First-principles data

Calculations on Fe3Au5 (P2/m) with DFT (LDA) (remark: not the ground state) yield a density of states within about 0.4 eV of the Fermi level of 1.273 states/eV per atom and a largest spin moment on one atom of 2.954 μB.
With DFT-PBEsol, we obtain for Al1 As1 (under biaxial strain of -3% in the (001) plane, other dimensions fixed) a calculated band gap of 1.12 eV. In experiments on unstrained Al1 As1 (F-43m), the band gap is 2.16 eV (298 K).
Calculations on hexagonal LiO (P6₃/mmc, No. 194) (initially P63/mmc) with DFT-r2SCAN yield a lattice constant a of 3.105 Å, a lattice constant c of 7.580 Å, a density of 2.408 g/cm³, a mean distance to the nearest neighbour of 1.786 Å and a shortest distance from Li to another atom of 1.951 Å. Experiment gives LiO (P63/mmc) a = 3.164, c = 7.724 Å (diffraction) and a density of 2.31 g/cm³ (hexagonal, 298 K).
Calculations on Mo1 S2 Se2 Ti1 (P3m1, No. 156) with rVV10 yield a volume of 20.5 Å³/atom.
With GLLB-SC, we obtain for wurtzite MgSe a mean electron effective mass of 0.24 m_e.
With SevenNet-l3i5+D3(BJ) (machine-learned potential), we obtain for C6H9InF3NO (P21/c) a formation energy of -0.67 eV/atom.
Calculations on AgGa4AlSe8 (P-42m) with DFT-r2SCAN yield a density of 4.957 g/cm³, a mean distance to the nearest neighbour of 2.413 Å, a lattice constant a of 5.480 Å, a lattice constant c of 11.66 Å and a mean distance from the Ga site to its 4 nearest neighbours of 2.436 Å.
With DFT-HSE06, we obtain for Ir1 Sn1 Te4 (C2, No. 5) (remark: doubtful: it includes the strain energy of another functional's geometry) an energy relative to the C2/m order of 8.429 meV/atom.
Calculations on Co1 Pt1 Si1 (P6₃/mmc, No. 194) with DFT-r2SCAN yield a volume of 12.3 Å³/atom.
Calculations on CoMn (P4/mmm) with DFT-HSE06 yield a spin polarisation near the Fermi level of 5.79 % and a largest spin moment on one atom of 4.410 μB.
Calculations on Fe1 In5 Ru4 (P4/mmm, No. 123) with DFT-PBEsol yield a net magnetic moment of 0.23 μB/atom.
Calculations on C6 Fe1 P6 Sn2 (P3̄1m, No. 162) with r2SCAN+rVV10 (remark: without LO-TO splitting) yield a highest zone-center phonon frequency of 1282 cm-1.
Calculations on corundum-type In₂O₃ with vdW-DF3-opt2 yield a volume of 13.0 Å³/atom. In the lab, it shows a volume of 12.61 Å³/atom (diffraction).
With DFT-r2SCAN, we obtain for Ge3 Ni1 Pt2 Zr3 (P3m1, No. 156) (+0.5% equibiaxial strain in (112̄0)) a volume of 18.8 Å³/atom.
With DFT-PBEsol, we obtain for In3 S6 Sc1 (R32, No. 155) (R32 ordering, 38% unlike pairs) a volume of 21.7 Å³/atom.
With PET-MAD-S 1.6 (machine-learned potential), we obtain for PdTl2F6 (P-3m1) an elastic constant C44 of 11.77 GPa, a Poisson's ratio (Hill average) of 0.294, a longitudinal speed of sound in a polycrystal of 2.559 km/s, a transverse speed of sound in a polycrystal of 1.382 km/s and an elastic Debye temperature of 182.3 K.
With DFT (LDA), we obtain for Hg3 S2 Se2 Zn1 (P3m1, No. 156) (+0.5% [11̄00] uniaxial strain) a volume of 24.8 Å³/atom.
With DFT-HSE06, we obtain for Br1 Cl14 P3 (I4/m, No. 87) (-3% [110] uniaxial strain) a lattice constant c of 12.78 Å, a density of 2.182 g/cm³, a mean distance to the nearest neighbour of 2.108 Å, a shortest distance from P to its first shell of neighbours of 1.943 Å and a longest distance from P to its first shell of neighbours of 2.144 Å.
With DFT-r2SCAN, we obtain for Os1 Si2 V5 (P4̄m2, No. 115) a calculated band gap of 0.00 eV.
Calculations on Ga1 Ru2 V1 (Pm3̄m, No. 221) with vdW-DF-cx (remark: doubtful: it includes the strain energy of another functional's geometry) yield a formation energy of -0.41 eV/atom.
Calculations on wolframite-type MgWO₄ (-1.5% [010] uniaxial strain) with DFT-r2SCAN yield a mean electron effective mass of 2.64 m_e.
Calculations on Cd2 Pb3 S8 Sn3 (Cm, No. 8) with MS1 (remark: doubtful: it includes the strain energy of another functional's geometry) yield a formation energy of -0.41 eV/atom.
Calculations on TiAl3Cu12 (Fmm2) (+1% uniaxial strain along [100], other dimensions held) with DFT-PBEsol yield a density of states within about 0.4 eV of the Fermi level of 0.322 states/eV per atom, an energy relative to the unstrained cell of 0.885 meV/atom and a uniaxial stress, positive in tension of 2.681 GPa.
Calculations on L12 TiCo₃ (Pm3̄m, No. 221) (+1.6% [111] uniaxial strain) with DFT-PBEsol (remark: doubtful) yield a mean transverse strain of -0.368 %.